DFT results

## lithium yttrium plutonium telluride (Li3Y2PuTe6) in C2/m, no. 12
r2SCAN+rVV10 results
volume: 28.8 Å³ per atom

## potassium calcium ruthenium oxide (K3Ca2RuO6) in C2/m, no. 12
r²SCAN results
volume: 14.6 Å³ per atom

## Y8Co in P-62m
r²SCAN results
volume: 30.1 Å³ per atom

## I4 S1 Tl6 in P4/mnc, no. 128
r2SCAN+rVV10 results
volume: 36.5 Å³ per atom
observed: volume = 36.69 Å³/atom (293 K, diffraction)

## Ni2Pt in Pnma
r²SCAN results
volume: 12.5 Å³ per atom

## ZrCrGe in Pnma
r²SCAN results
volume: 17.2 Å³ per atom

## TiAuIn2 in P4/mmm
r²SCAN results
volume: 19.3 Å³ per atom

## SrAgGa2Sn in Imm2
r²SCAN results
volume: 23.4 Å³ per atom

## yttrium silver scandium selenide (YAg2ScSe4) in P2/m, no. 10
r²SCAN results
volume: 23.1 Å³ per atom

## strontium iodate (Sr(IO3)2) in P-1, no. 2
r²SCAN results
volume: 16.1 Å³ per atom
observed: volume = 16.06 Å³/atom (296 K, diffraction)

## V8Ga2C3N3 in P-3m1
r²SCAN results
volume: 10.4 Å³ per atom

## Sr2RhSbO6 in P21/c
r²SCAN results
volume: 12.6 Å³ per atom

## dysprosium platinum germanide (DyPtGe) in Pnma, no. 62
r²SCAN results
volume: 19.2 Å³ per atom
observed: volume = 19.21 Å³/atom (diffraction)

## PtAl6Ge2 in P-62m
r²SCAN results
volume: 16.8 Å³ per atom

## protactinium beryllium silicide (Pa3Be2Si4) in C2/m, no. 12
r²SCAN results
volume: 17.6 Å³ per atom

## Ca2Au2Zn in Immm
r²SCAN results
volume: 22.9 Å³ per atom

## rubidium barium thorium selenide (Rb2BaThSe4) in P2/m, no. 10
r2SCAN+rVV10 results
volume: 35.1 Å³ per atom

## InCrS3 in P21/m
r2SCAN+rVV10 results
volume: 20.1 Å³ per atom

## MgPd4Ga3 intermetallic in R3, no. 146
r²SCAN results
volume: 15.0 Å³ per atom

## cesium beryllium plutonium selenide (CsBePuSe3) in P21/m, no. 11
r2SCAN+rVV10 results
volume: 30.8 Å³ per atom

## lithium copper bromide (LiCu5Br12) in C2/m, no. 12
r2SCAN+rVV10 results
volume: 25.0 Å³ per atom

## Co1 K2 N6 Na1 O12 in Fm-3, no. 202
r2SCAN+U results
volume: 12.0 Å³ per atom

## Ca5Pt2Ga intermetallic in I4/mcm, no. 140
r²SCAN results
volume: 26.6 Å³ per atom

## MoCr2Ga intermetallic in Ama2, no. 40
r²SCAN results
volume: 13.7 Å³ per atom